Calculations on Mg3PBrI2 (Pm) with r2SCAN yield a mass per unit volume of 3.136 g/cm^3, an avg. NN distance rNN of 2.578 Å, a cell parameter a of 6.990 Å, a b of 4.327 Å, a lattice parameter c of 7.661 Å and a β (conventional cell) of 90.76 deg. With PBEsol, we obtain for MgInGa4S8 (F-43m) (-3% uniaxial strain along [111]) a DOS within ~0.4 eV of EF of 0.177 states/eV per atom, a strain energy of 4.766 meV atom⁻¹ and an applied uniaxial stress (σ > 0 for tension) of -2.497 GPa. With SevenNet-l3i5 (machine-learned potential), we obtain for AgNa2RbSO (Pmn2_1) an arithmetic mean of the Voigt and Reuss shear moduli of 10.78 GPa, a VRH Young's modulus of 28.16 GPa, a frequency of the highest optical mode at Γ in the computed cell of 555.5 cm^-1, an isotropic Poisson ratio (VRH) of 0.306, a longitudinal wave velocity of the polycrystalline aggregate of 3.496 km/s and a transverse acoustic velocity vT in polycrystalline form of 1.849 km/s. Calculations on Heusler SnRu2Zr with LDA yield an average volume per atom of 16.1 Å^3/atom. Calculations on InGa5Al2O12 (P1) with PBEsol yield a static dielectric constant κ of 14.6. With HSE06, we obtain for PbMnO3 (R-3) (remark: doubtful: it relaxed to a cell whose proportions differ from the given one's by over 8%) a ΔHf of -1.49 eV/atom. With HISS, we obtain for hP12-tungsten diboride a calculated bandgap energy of 0.00 eV. Experiment gives it a band gap of 0 eV (metallic, no gap). With r²SCAN+rVV10, we obtain for Mn6N (P-31m) (remark: doubtful: it includes the strain energy of another functional's geometry) a ΔHf of 0.25 eV/atom. Calculations on ZnNb2Sc (P4/mmm) with LDA (VWN) yield a calculated bandgap energy of 0.00 eV. With PET-OMAD-S (machine-learned potential), we obtain for AlW2ZrC2 (P6_3/mmc) an average volume per atom of 12.8 Å^3/atom. Calculations on Ga2InAs3 (C2/m) (cell parameters taken from InGa2P3) with r2SCAN yield a calculated minimum vertical band gap of 0.589 eV. Calculations on Co9TiTa2 (P-3m1) with PBEsol yield a ΔHf of -0.28 eV/atom. With MACE-MPA-0 (machine-learned potential), we obtain for InPdAgSc (F-43m) a ΔHf of -0.57 eV/atom. With PBEsol, we obtain for Ni2PdCoN (P4/mmm) (remark: not the ground state) a transverse acoustic velocity vT in polycrystalline form of 2.827 km/s and a Debye temperature (elastic) of 432.9 K. With PET-OMAD-S+D3(BJ) (machine-learned potential), we obtain for PtNaPS4 (I4/mcm) (1.5 GPa) an average volume per atom of 19.9 Å^3/atom. With r2SCAN, we obtain for MgZn4S3Te2 (Cm) an average volume per atom of 23.6 Å^3/atom. Calculations on FrK3Br4 (Cmmm) with HISS+SOC (remark: doubtful) yield a hole eff. mass (directional harmonic avg.) of 1.357 m₀. Calculations on SrMgAgAl2 (Imm2) with r2SCAN yield a calculated bandgap energy of 0.00 eV. Calculations on Ba3As2P4N8O6 (P-1) with PBEsol yield an average volume per atom of 13.5 Å^3/atom. With SCAN, we obtain for Y2SbTe (R-3m) a DOS within ~0.2 eV of EF of 0.388 states/eV per atom and an average Fermi velocity of 6.785 10⁵ m/s. With MACE-MPA-0 (machine-learned potential), we obtain for Ir2Zr (Cmmm) (cell parameters taken from TiIr2) a lowest zone-center optical phonon frequency (negative if imaginary) of 108.5 cm^-1. With r²SCAN+D3(BJ)+SOC, we obtain for NbWS2Se2 (P-6m2) a calculated bandgap energy of 0.00 eV. Calculations on Nb2TiCN2 (P3m1) with HSE06 yield a magnetic moment of 0.04 μB per atom. Calculations on Cd2SiSeS3 (P1) with PET-OMAD-S (machine-learned potential) yield a bulk modulus B0 of 35 GPa. With r2SCAN, we obtain for AgYO2 (P6_3/mmc) (8 GPa) a relative volume variation of -6.034 %. Calculations on ordered CuIn0.5Ga0.5TeSe (Fmm2) with B3LYP yield a calculated minimum vertical band gap of 0.831 eV. Calculations on YLiOSe (R3m) with PBEsol yield a calculated bandgap energy of 2.03 eV. Calculations on PbCdSe2 (P4/mmm) with vdW-DF2 yield a Debye temperature (elastic) of 198.8 K. Calculations on Zn3Cd2MgSe6 (P3m1) with PBEsol yield a calculated bandgap energy of 0.82 eV. Calculations on ZnNbF6 (P312) with LDA yield an average volume per atom of 11.9 Å^3/atom. Calculations on spinel zinc gallium oxide (uniaxial strain ∥ [111]: -1.5%) with PET-OMat-S (machine-learned potential) yield a strain energy of 1.959 meV atom⁻¹ and an applied uniaxial stress (σ > 0 for tension) of -3.866 GPa. Calculations on ordered ZrS0.25Te1.75 (P3m1) with rVV10 yield a mass per unit volume of 5.850 g/cm^3, an avg. NN distance rNN of 2.895 Å, a cell parameter a of 3.925 Å, a lattice parameter c of 27.46 Å and an avg. NN distance at the Zr site (6 neighbors) of 2.912 Å.